DFT results

At the DFT-PBE level, LaCuPb (P63/mmc) shows an average volume per atom of 26.1 Å³ per atom. At the DFT-PBE level, CrS₂ (Pnnm) shows an average volume per atom of 14.4 Å³ per atom. At the DFT-PBEsol level, B20 MnSi (P213) (+1.2% uniaxial strain along [110]) shows an average volume per atom of 11.3 Å³ per atom. As measured, unstrained MnSi (P213) has a volume of 11.82 Å³/atom (diffraction). At the DFT-PBE level, NiAuSi₂ (Pmn2₁) shows an average volume per atom of 15.1 Å³ per atom.